According to DFT (PBEsol), ordered Ba0.5Sr0.5ZrO3 [P4/mmm] (+1.5% biaxial strain parallel to (001)) has a computed smallest direct gap of 3.362 eV.
At the rev-vdW-DF2 level, ordered MoSe0.5Te1.5 [Imm2] (+2% biaxial strain parallel to (010)) shows a computed smallest direct gap of 0.711 eV.
At the HSE06@PBE level, ordered Cd0.5Zn0.5Te [P-4m2] (uniaxial strain ∥ [100]: -1%) shows a computed smallest direct gap of 1.661 eV.
According to B3LYP, InSe [R3m] (+1.5% biaxial strain parallel to (0001)) has a computed smallest direct gap of 0.951 eV. When unstrained InSe (rhombohedral, R3m) is measured, the smallest direct gap is 1.35 eV.
According to HSE06@PBE, ordered AlSe0.5S0.5 [P3m1] (+1.5% biaxial strain parallel to (0001)) has a computed smallest direct gap of 2.877 eV.
At the DFT (PBE) level, ZnGa2S2Se2 [Cmm2] shows a computed smallest direct gap of 1.139 eV.
According to DFT (PBEsol), ordered Hf0.5Ti0.5O2 [Pmc21] (-0.75% biaxial strain parallel to (100)) has a computed smallest direct gap of 3.095 eV.
At the mBJ level, YLuAl2O6 [P-3m1] (+2% biaxial strain in the (10-10) plane) shows a computed smallest direct gap of 5.724 eV.
According to PW91, Ba3O2Se [I4/mmm] has a computed smallest direct gap of 1.828 eV.
According to PBE0@PBE, ZrMoO5 [Pm] (+2% equibiaxial strain in (010), other strain components zero) has a computed smallest direct gap of 3.757 eV.
According to DFT (PBE), Ag5FBr4 [I4/mmm] (remark: doubtful: the gap is so narrow that the bands may be crossed or inverted) has a computed smallest direct gap of 1.039 eV.
At the HSE06@PBE level, Mg3PAs [Pmm2] shows a computed smallest direct gap of 2.025 eV.
According to LAK, ordered In0.75Ga0.25P0.25As0.75 [Pmm2] (uniaxial strain ∥ [100]: +1.5%) has a computed smallest direct gap of 0.489 eV.
At the DFT (PBE) level, LaNbO4 [P-4m2] (constrained to the YNbO4 lattice) shows a computed smallest direct gap of 1.302 eV. In the lab, unstrained LaNbO4 (monoclinic fergusonite, C2/c) shows a band gap of 4.35 eV (powder, UV-vis diffuse reflectance).
At the HSE06@PBE level, BC2N [P2221] (6 GPa) shows a computed smallest direct gap of 3.382 eV.
At the PBE+U level, Hf2SnO6 [Immm] shows a computed smallest direct gap of 1.889 eV.
At the HSE06@PBE level, ordered In0.25Al0.75N [Pm] (+3% biaxial strain parallel to (001)) shows a computed smallest direct gap of 3.004 eV.
At the GFN1-xTB (tight binding) level, beta-SiC shows a computed smallest direct gap of 3.830 eV. Measurements on it find a smallest direct gap of 6.0 eV (3C, 298 K).
At the DFT-LDA level, ordered Ge0.5Sn0.5O2 [Cmmm] shows a computed smallest direct gap of 1.207 eV.
At the HSE06@PBE level, W3MoSe8 [Pmm2] shows a computed smallest direct gap of 1.487 eV.
According to HSE06 hybrid DFT, LiInSe2 [P3m1] has a computed smallest direct gap of 0.903 eV. Experimentally, LiInSe2 (Pna21) has a band gap of 2.83 eV (298 K).
According to DFT (PBEsol), ordered Sn0.5Si0.5O2 [F-43m] (2 GPa) has a computed smallest direct gap of 3.161 eV.
At the GW (G0W0@PBEsol) level, AlBN2 [P-4m2] (-3.6% biaxial strain parallel to (001)) shows a computed smallest direct gap of 5.035 eV.
At the DFT (PBEsol) level, Na2PdC2 [P-3m1] (5 GPa) shows a computed smallest direct gap of 0.792 eV. In the lab, Na2PdC2 (P-3m1) at ambient pressure shows a smallest direct gap of 2.09 eV (powder, diffuse reflectance).